{"formula": "TaTiWC3", "sg": "I4mm", "xc": "PET-OMAD-S (machine-learned potential)", "shear modulus (Hill average) [GPa]": 159.3, "Young's modulus (Hill average) [GPa]": 405.9, "elastic constant C11 [GPa]": 517.8, "elastic constant C12 [GPa]": 257.8, "elastic constant C13 [GPa]": 137.3, "elastic constant C33 [GPa]": 590.3}
{"formula": "alpha-Sn", "case": "+2.4% isotropic strain within the (111) plane", "xc": "r2SCAN+rVV10", "density of states within about 0.2 eV of the Fermi level [states/eV per atom]": 0.052, "energy relative to the unstrained cell [meV/atom]": 11.03, "mean in-plane stress, positive in tension [GPa]": 2.004}
{"formula": "NaHg2", "sg": "Fd-3m", "case": "in the NaAg2 lattice", "xc": "r2SCAN", "density of states within about 0.2 eV of the Fermi level [states/eV per atom]": 0.316}
{"formula": "wurtzite ZnS", "xc": "CHGNet 0.3.0 (machine-learned potential)", "volume [Å³ per atom]": 20.3, "expt.": "volume = 19.81 Å³/atom (diffraction)"}